Simulation summary

[PET-OMat-S (machine-learned potential)] orthorhombic Ca2BaS3 in Immm: cell volume per atom = 28 A^3/atom
[DFT-PBEsol] tetragonal GaK4Br5 in I4: cell volume per atom = 34 A^3/atom
[WC] rock salt AlAs: cell volume per atom = 18 A^3/atom; vs experiment: AlAs (F-43m): volume 22.67 Å³/atom (diffraction)
[DFT-HSE06] tetragonal GaIn2Zr in I4/mmm: cell volume per atom = 21 A^3/atom
[DFT-r2SCAN] tetragonal AlNiCo2 in P4/mmm, -1% strain applied along the [110] axis: cell volume per atom = 11 A^3/atom
[DFT-r2SCAN] KYSeS in C2/m: cell volume per atom = 28 A^3/atom
[SOGGA] Sc2FeRuIn2 in Amm2, +3.6% uniaxial strain along [100]: cell volume per atom = 17 A^3/atom
[DFT-r2SCAN] tetragonal GaCr2 in I4/mmm: cell volume per atom = 12 A^3/atom
[r²SCAN-L] orthorhombic HgCu2GeS2Te2 in Fmm2, +1.6% biaxial strain parallel to (010): cell volume per atom = 25 A^3/atom
[BEEF-vdW] orthorhombic ordered Zr0.5Ti2.5Te2 in Cmmm: cell volume per atom = 23 A^3/atom
[DFT-r2SCAN] monoclinic Hg4ZnMgSe4Te2 in Cm, under an applied pressure of 4 GPa: cell volume per atom = 28 A^3/atom
[DFT-PBEsol] orthorhombic Au2RbCsO4 in Amm2, under an applied pressure of 2 GPa: cell volume per atom = 21 A^3/atom
[PET-OMat-S (machine-learned potential)] HgZnTe2 in P-4m2, +1.5% biaxial strain in the (001) plane: cell volume per atom = 33 A^3/atom
[PET-OMat-S (machine-learned potential)] MgYZn2Al in I-4m2: cell volume per atom = 20 A^3/atom
[DFT-r2SCAN] rhombohedral ordered Sn0.4Si0.1Ge0.5 in R3m, under an applied pressure of 0.5 GPa: cell volume per atom = 27 A^3/atom
[SCAN+rVV10] rhombohedral CdK2Cs2P2 in R-3m: cell volume per atom = 40 A^3/atom